Computed values

Task: estimate the r²SCAN+rVV10 result for CeSi in Pnma.
Answer: atomic volume 24.1 Å^3/atom
As measured, it has a volume of 24.42 Å³/atom (diffraction).